Simulation summary

1. GeBi2Te4 [R-3m], K substituting for Bi, 1 in 8: rVV10 energy of substitution -0.11 eV
2. Ag2HPO4 (silver hydrogen phosphate) [No. 151], Hg_Ag defect (5-fold site), 1-in-6 replacement: HSE06 calculated largest gap near E_F 2.094 eV, calculated gap between the highest occupied and lowest unoccupied levels 0.000 eV
3. SrCa2Pd2 [No. 127], neutral V_Pd defect, relative to the pure elements, supercell of 30 atoms: WC (remark: doubtful: it includes the strain energy of another functional's geometry) ΔE_f 1.51 eV
4. Ti8ZnSb2 [No. 12]: r2SCAN+rVV10 electronic density of states near the Fermi level (within about 0.4 eV) 1.032 states/eV per atom
5. W5Mo3 [Pmm2], neutral Mo vacancy (next to 2 Mo and 6 W), 32-atom cell: BEEF-vdW electronic density of states near the Fermi level (within about 0.4 eV) 0.550 states/eV per atom
6. CrRh2Co [I4/mmm]: r2SCAN magnetic moment per atom 1.36 Bohr magnetons per atom
7. In5Ga2P4As3 [Cm], neutral As vacancy (site 3 of 3), 42-atom cell, from the pure elements: r2SCAN (remark: doubtful) ΔE_f 2.54 eV
8. NbVW2 [F-43m], neutral V vacancy, 32-atom cell: HSE06 electronic density of states near the Fermi level (within about 0.4 eV) 0.674 states/eV per atom
9. SrRh2Zn [R-3m], (10-10) surface, 7.6 Å film: HSE06 (remark: doubtful: it includes the strain energy of another functional's geometry) E_surf 1.28 J/m²
10. InAl2P3 [No. 9], As_P defect (site 3 of 3), 1-in-24 replacement: AM05 (remark: doubtful: it includes the strain energy of another functional's geometry) energy of substitution 0.21 eV
11. La5NO2S4 [No. 12]: r2SCAN average electron effective mass 1.25 m_0
12. CoAs2O6 [No. 162], (11-20)-oriented surface, 9.6 Å slab: LDA+U (remark: not the ground state; doubtful: it includes the strain energy of another functional's geometry) E_surf 1.61 J/m²
13. Sc2MoAl3 [No. 166]: r2SCAN+D3(BJ)-ATM electronic density of states near the Fermi level (within about 0.4 eV) 0.670 states/eV per atom
14. CrB-type manganese monoboride: r2SCAN cell parameter a 2.973 angstrom, unit-cell edge length b 7.623 angstrom, c-axis length 2.944 angstrom, D_calc 6.544 g/cm3, average nearest-neighbor distance 1.987 angstrom, shortest interatomic distance d_min 1.804 angstrom [measured: a = 3.01, b = 7.639, c = 2.942 Å (single crystal, single-crystal X-ray diffraction, on the paper's own axes); MnB (Pnma): density = 6.2 g/cm³ (288 K)]
15. BSe (boron monoselenide) [No. 164]: LDA+SOC average electron effective mass 0.35 m_0
16. CsUAuTe3 [Cmcm]: PET-OMat-S (machine-learned potential) atomic volume 36.9 Å^3/atom